Compound  Space group  System  measured  Theory  Remark  Result
β-quartz silica  -  -  -  PBEsol  -  energy per atom referenced to the C2221 structure -3.67 meV atom⁻¹
2H-WSe2  P63/mmc  -1.2% biaxial strain in the (0001) plane  -  PET-OMat-S+D3(BJ) (machine-learned potential)  -  strain energy E_s 4.088 meV atom⁻¹; mean biaxial stress (tension positive) -2.783 GPa
Ba3HfZr2O9  Cmmm, orthorhombic  -  -  MACE-MPA-0 (machine-learned potential)  -  polycrystalline shear modulus in the Voigt-Reuss-Hill approximation 89.03 GPa; isotropic Young's modulus in the Voigt–Reuss–Hill (VRH) scheme 223.6 GPa
SiGe  R3m  +1.6% biaxial strain in the (0001) plane  Si0.5Ge0.5 (diamond-type random alloy, Fd-3m): highest zone-centre phonon 490 cm⁻¹ (film, 300 K, Raman scattering)  Tersoff (force field)  without LO-TO splitting  highest phonon wavenumber at q = 0 (without LO–TO splitting) 472 1/cm
gallium phosphide (GaP)  -  -  bulk modulus 88 GPa (293 K)  LDA  -  bulk modulus B_0 90 GPa
In4P2AsSb  P-42m, tetragonal  -  -  AM05  -  ΔE_f -0.15 eV per atom
K2MgMnF6  C2/m, monoclinic  -  -  PET-OMat-S+D3(BJ) (machine-learned potential)  without LO-TO splitting  highest phonon wavenumber at q = 0 (without LO–TO splitting) 461 1/cm
CuScAsCl  R3m, rhombohedral  -  -  PBE+D3(BJ)  -  net magnetic moment μ 0.14 μB/atom